Computed values

Within PET-OMAD-S (machine-learned potential), IrCu2 in P-3m1 is found to have an average volume per atom of 12.5 Å^3/atom.

TaTiCN in R3m was studied in AM05, where its average volume per atom equals 10.2 Å^3/atom.

Within rev-vdW-DF2, Si4C3Ge in Pmm2 (at 8 GPa) is found to have a lattice constant a of 2.763 Å, a lattice constant b of 2.972 Å, a cell parameter along the c axis of 12.26 Å, a density of 3.645 g/cm3, a mean nearest-neighbour distance of 1.941 Å and a minimum distance from Si to its nearest neighbors of 1.805 Å.

cubic ordered SrTe0.75Se0.25 in Pm-3m was studied in SevenNet-0 (machine-learned potential), where its polycrystalline longitudinal elastic wave velocity vl equals 3.570 km s⁻¹, its transverse wave speed cT in a polycrystalline solid equals 2.014 km s⁻¹ and its θD from the mean sound velocity equals 201.3 K.

Within PBEsol, LiHV2O6 in R3 is found to have a CBM effective mass of 2.16 m_e.

Within MACE-MPA-0 (machine-learned potential), K2MgGeO4 in F-43m is found to have an average volume per atom of 18.9 Å^3/atom.

Within PBE, antiperovskite Sr3SnO is found to have a lattice constant a of 5.180 Å, a density of 4.749 g/cm3 and a mean nearest-neighbour distance of 2.805 Å. As measured, it has a = 5.137 Å (300 K, synchrotron powder XRD) and a density of 4.78 g/cm³ (perovskite type).

Within SevenNet-0 (machine-learned potential), cubic TiNbRu2 in Fm-3m (external pressure of 10 GPa) (remark: without LO-TO splitting) is found to have a highest-frequency Γ mode without LO–TO splitting of 192 cm-1.

Within PBE+D3, trigonal BiAsS2 in P3m1 (remark: doubtful: it includes the strain energy of another functional's geometry) is found to have a formation energy from the elements of -0.18 eV per atom.

tetragonal SnZn4S5 in I-4m2 was studied in PBE, where its average volume per atom equals 22.5 Å^3/atom.

Within PBE, Cr4AlGeC2 in P-6m2 is found to have a mean density of states in a window of roughly ±0.2 eV centred on EF of 0.900 states/eV per atom.

orthorhombic KInOSe in Pmm2 (uniaxial [100] strain of -2.4%) was studied in MACE-MPA-0 (machine-learned potential), where its energy difference ΔE with respect to the unstrained lattice equals 2.839 meV per atom and its uniaxial normal stress (compression negative) equals -1.429 GPa.